PBE predicts that the (112̄0) face of ordered Hg₀.₅Zn₀.₅S in P3m1, #156 (film thickness 3.9 Å) has a CBM depth below vacuum of 3.66 eV.
LDA predicts that S-site As (next to 3 Hf) in ordered Hf₀.₅Zr₀.₅SSe in P3m1, #156 (1-in-8 replacement) (remark: doubtful) has a M_tot per cell of 0.287 Bohr magnetons and a largest local magnetic moment (spin contribution) of 0.079 Bohr magnetons.
PBEsol gives a (0001) film of Al2O3 (about 11 Å thick, with In for the outermost Al) a CBM depth below vacuum of 2.49 eV.
r2SCAN predicts that the (100) face of ordered Ga₀.₅Al₀.₅ in C2/m, #12 (film thickness 14.2 Å) (remark: doubtful: the k-mesh, or the interpolation on it, may be too coarse) has an electronic DOS in a window of about ±0.2 eV centered on the Fermi energy of 0.304 states/eV per atom.
PBE predicts that Li-site Pb (6-fold site) in Li₂NbSbO₆ in R3, #146 (1-in-8 replacement) has an a-axis length of 5.324 Å, a length of lattice vector c of 13.89 Å, an average distance from the dopant site to its 6 nearest neighbors of 2.519 Å and a change in average atomic volume of 6.040 %.
When W0.5Mo0.5Se2 (monolayer, P63/mmc) is measured, the optical gap is 1.63 eV (monolayer, 12 K, photoluminescence). PBE0 gives neutral antisite W on the Mo sublattice in ordered W₀.₅Mo₀.₅Se₂ in P6̄m2, #187 (supercell size: 24 atoms) a calculated max. energy gap near E_F of 2.039 eV and a calculated energy gap between occupied and unoccupied states of 2.039 eV.
Experimentally, CaCl2 (Pnnm) has a volume of 28.09 Å³/atom (diffraction). rev-vdW-DF2 predicts that CaCl₂ in Fm3̄m, #225 has a volume per atom of 25.1 Å^3/atom.
EAM (force field) gives the (010) surface of FeCo2Pt in C2/m (5.2 Å film) a surface energy per unit area of 2.56 J m-2.
GFN1-xTB (tight binding) predicts that ordered Sn₀.₁₂₅Ge₀.₂₅Si₀.₆₂₅ in Amm2, #38 has a bulk modulus B_0 of 78 GPa.
PBE gives NaCuO2 in C2/m a calculated energy gap of 0.43 eV.
SevenNet-l3i5 (machine-learned potential) predicts that Ca₄CTeI₂ in C2/m, #12 has a bulk modulus B_0 of 22 GPa.
MACE-MPA-0+D3(BJ) (machine-learned potential) gives ordered InAs₀.₆Sb₀.₄ in R3m, #160 (remark: without LO-TO splitting) a top zone-centre optical mode of 213 cm^-1.